Computed values

r2SCAN gives Ni2ReTi3 in P4/mmm, #123 (remark: without LO-TO splitting) a highest phonon wavenumber at q = 0 (without LO–TO splitting) of 313 cm⁻¹.
PBEsol predicts that In2As in P63/mmc (remark: doubtful) has a density of states N(E) averaged over approximately E_F ± 0.2 eV of 0.340 states/eV per atom.
PBEsol+DMFT predicts that SiRu2O6 in P-31m, #162 has a theoretical E_g of 0.00 eV.
LDA (VWN) predicts that PtIrGe4 in P4/mmm, #123 has a theoretical E_g of 0.00 eV.
r2SCAN predicts that Ga3InAu4Hf4 in P-43m, #215 (at 4 GPa) has a mean atomic volume of 20.0 Å³/atom.
HISS gives PdMnHf2 in Fm-3m, #225 a mean atomic volume of 17.1 Å³/atom.
MS2 predicts that AuInTe2 in P-4m2 has a theoretical E_g of 0.00 eV.
HSE06 predicts that Ta3NaRb2O9 in P-3m1, #164 (on the lattice of K2NaTa3O9) has a theoretical E_g of 3.60 eV.
HSE06 gives HZnOF in Pnma, #62 (+1.5% shear strain between [100] and [010]) a theoretical minimum direct band gap of 4.763 eV, a strain energy of 0.219 meV per atom and a shear stress τ of 0.489 GPa.
HSE06 predicts that Cs2SrF4 in I4/mmm (at 2 GPa) has a theoretical E_g of 7.81 eV.
HSE06 gives V2RbCsP4 in F-43m, #216 a theoretical E_g of 0.00 eV.
MS-B86bl gives AlGa2Zr in P4/mmm, #123 a mean atomic volume of 17.1 Å³/atom.
DD-RSH-CAM gives zincblende ZnSe in F-43m, #216 (+2.25% uniaxial strain along [110], other dimensions held) a theoretical E_g of 2.81 eV. In the lab, unstrained ZnSe (zincblende, F-43m) shows a band gap of 2.7 eV (298 K).
r2SCAN predicts that GaInTeS5 in P1, #1 has a mean atomic volume of 27.9 Å³/atom.
PBEsol gives AgAl2BaSi in I4mm, #107 (remark: without LO-TO splitting) a highest phonon wavenumber at q = 0 (without LO–TO splitting) of 318 cm⁻¹.
HSE06 gives GeSi2C2Sn in I-4m2 a mean atomic volume of 15.3 Å³/atom.
HSE06 predicts that Ga2Au2Y in I4/mmm, #139 has a density of states N(E) averaged over approximately E_F ± 0.2 eV of 0.392 states/eV per atom.
r2SCAN gives C54 TiSi2 in Fddd (+2% biaxial strain in the (010) plane) a mean atomic volume of 14.5 Å³/atom. In experiments on unstrained TiSi2 (Fddd), the volume is 14.14 Å³/atom (diffraction).
r2SCAN gives Zn2Ag2MgSr in P-3m1, #164 a mass density of 5.852 g/cm³, a mean NN distance of 2.818 Å, an a of 4.547 Å, a cell length c of 7.265 Å and an average distance from the Ag site to its 7 nearest neighbors of 2.782 Å.
r²SCAN+rVV10 gives Sr2Si3Al5 in P-4m2 (remark: doubtful) a density of states N(E) averaged over approximately E_F ± 0.2 eV of 0.369 states/eV per atom.
r²SCAN+rVV10 predicts that ZnPt3O6 in Cmmm, #65 has a theoretical minimum direct band gap of 0.570 eV.
PBEsol predicts that TlAu2Y in Fm-3m, #225 (remark: without LO-TO splitting) has a highest phonon wavenumber at q = 0 (without LO–TO splitting) of 132 cm⁻¹.
HSEsol gives ZrSnBr6 in R-3, #148 an electron effective mass m* of 0.51 m₀.
r2SCAN predicts that Zn3AuNi2 in P4/mmm, #123 (on the lattice of Ni2AuCu3) (remark: without LO-TO splitting) has a highest phonon wavenumber at q = 0 (without LO–TO splitting) of 265 cm⁻¹.